## ZrW$_2$O$_8$ (zirconium tungstate) (C2/c)
r2SCAN results
mean electron effective mass: 1.42 electron masses

## NbWMoSe$_6$ (niobium tungsten molybdenum selenide) (Cm), 2D sheet, 1 layer
OFR2 results
density of states within about 0.2 eV of the Fermi level: 0.492 states/eV per atom

## Zr-Ti-Pd compound ZrTiPd$_2$ (P4/mmm)
r2SCAN results
bulk modulus: 152 GPa

## LiMgInO$_3$ (lithium magnesium indium oxide) (Imm2), (010)-oriented surface, 8.6 Å film
r2SCAN results
surface energy: 1.02 J/m²

## Sn$_5$GeSe$_6$ (C2/m), $\mathrm{Sn_{Se}}^{0}$ center (site 1 of 2), 36-atom cell
LDA results
largest spin moment on one atom: 0.000 μB

## Sc-Rh-Ga compound Sc$_3$RhGa$_2$ (P4/mmm), (110)-oriented surface, 4.6 Å film
optB88-vdW results
work function: 3.52 eV

## Hf$_3$Ta$_4$C$_7$ (hafnium tantalum carbide) (C2/m), $\mathrm{V_{C}}^{0}$ center (site 1 of 4), 42-atom cell
r2SCAN+SOC results
density of states within about 0.4 eV of the Fermi level: 0.221 states/eV per atom

## Ca2PtAu (P4/mmm), (110) surface, 5.0 Å film
PBEsol results
remark: doubtful
density of states within about 0.2 eV of the Fermi level: 0.392 states/eV per atom

## Li$_4$CuBr$_5$ (lithium copper bromide) (R3m), $\mathrm{Te_{Br}}$ center (site 3 of 5), 1 in 15
BLYP results
remark: doubtful: it includes the strain energy of another functional's geometry
substitution energy: 1.37 eV

## CdGa$_2$HfO$_6$ (cadmium gallium hafnium oxide) (P$\bar{3}$m1), (11$\bar{2}$0)-oriented surface, 5.1 Å film
HISS results
electron affinity: 2.91 eV

## In$_2$CuS$_2$Se$_2$ (C2), $\mathrm{V_{Se}}^{0}$ center, 35-atom cell
HSE06 results
density of states within about 0.4 eV of the Fermi level: 0.434 states/eV per atom

## LiAuP2 (C2/m), (010) surface, 4.8 Å film
r2SCAN results
ionization potential: 4.71 eV

## SnGeTe$_2$ (Cm), (010)-oriented surface, 10.7 Å film
r2SCAN results
surface energy: 0.30 J/m²

## thortveitite-type YPS, $\mathrm{Ag_{Y}}$ center, 1 in 6
HSE06 results
remark: doubtful: it includes the strain energy of another functional's geometry
substitution energy: 12.00 eV

## Ni-Au-Ag compound NiAu$_4$Ag (P4/mmm), (110)-oriented surface, 8.1 Å film
PBEsol results
density of states within about 0.2 eV of the Fermi level: 0.789 states/eV per atom

## Mn-Fe-Zn-Al compound MnFe$_3$Zn$_2$Al$_2$ (Fmmm)
PBEsol results
volume: 12.3 Å³ per atom

## Cr-Ir compound Cr$_5$Ir (P4/mmm), (110)-oriented surface, 6.0 Å film
r2SCAN results
remark: doubtful: it includes the strain energy of another functional's geometry
surface energy: 2.63 J/m²

## AgSe$_2$NbO$_7$ (Cmcm), $\mathrm{Sb_{Se}}$ center, 1 in 8
HSE06+D3(BJ) results
calculated widest gap near the Fermi level: 1.712 eV
calculated gap between filled and empty levels: 0.798 eV
net spin moment of the cell: 1 μB
largest spin moment on one atom: 0.255 μB
lab value: undoped AgSe2NbO7 (Cmcm): band gap = 3.12 eV (powder, 295 K, diffuse reflectance)

## CsBiSTe (R3m), (11-20) surface, 10.9 Å film
r2SCAN+D4 results
electron affinity: 2.57 eV

## CoNiCu2 (P3m1), (11-20) surface, 3.7 Å film
PBEsol results
net magnetic moment: 0.65 μB per atom

## Li$_4$MoO$_5$ (lithium molybdenum oxide) (P$\bar{1}$), $\mathrm{Br_{O}}$ center (site 2 of 5), 1 in 20
optB86b-vdW results
remark: doubtful: it includes the strain energy of another functional's geometry
substitution energy: 3.75 eV

## Sc6Cd5Si (Cmmm)
HSE06 results
formation energy: -0.38 eV per atom

## Hf2Ti3VN6 (Pm), F substituting for N (next to 2 Hf, 2 Ti and 2 V), 1 in 12
HSEsol results
net spin moment of the cell: 3.56 μB
largest spin moment on one atom: 1.988 μB

## In$_2$PAs (P4/mmm), (110)-oriented surface, 5.6 Å film
HSE06 results
calculated band gap: 0.00 eV

## Zr$_5$Sb$_3$As (P6$_3$/mcm), $\mathrm{P_{Sb}}$ center, 1 in 12
r2SCAN results
substitution energy: -0.36 eV

## Sc-Hf-Rh-Co compound ScHfRhCo (F$\bar{4}$3m), $\mathrm{Ir_{Rh}}$ center, 1 in 8
PBEsol results
density of states within about 0.4 eV of the Fermi level: 0.718 states/eV per atom
spin polarisation near the Fermi level: 3.90 %
net spin moment of the cell: 4.422 μB
largest spin moment on one atom: 0.655 μB

## Pd-Ag-Zn compound Pd$_2$AgZn (Fm$\bar{3}$m), $\mathrm{Fe_{Pd}}$ center, 1 in 16
MACE-MPA-0 (machine-learned potential) results
substitution energy: 1.46 eV

## Al$_6$PAs$_4$Sb (Pm), $\mathrm{V_{Al}}^{0}$ center (next to 3 As and 1 Sb), 24-atom cell
r2SCAN results
remark: doubtful
net spin moment of the cell: 0.185 μB
largest spin moment on one atom: 0.081 μB

## Pt-Pd compound Pt$_4$Pd$_3$ (Immm)
HSE06 results
remark: doubtful: it includes the strain energy of another functional's geometry
formation energy: -0.02 eV per atom

## Sr2Bi2O5 (P21/m)
HSE06 results
lattice constant a: 7.526 Å
lattice constant b: 6.167 Å
lattice constant c: 7.677 Å

## Ni2SnAs (Pmmn), Ge substituting for Sn, 1 in 8
r2SCAN results
lattice constant a: 3.746 Å
lattice constant b: 5.049 Å
lattice constant c: 6.438 Å
mean distance from the doped site to its 6 nearest neighbours: 2.501 Å
change in volume per atom: -1.206 %

## Zr$_2$N$_2$O (C2/m), $\mathrm{V_{Zr}}^{0}$ center (5-fold site), 30-atom cell
DD-r2SCANH results
remark: doubtful
calculated widest gap near the Fermi level: 1.568 eV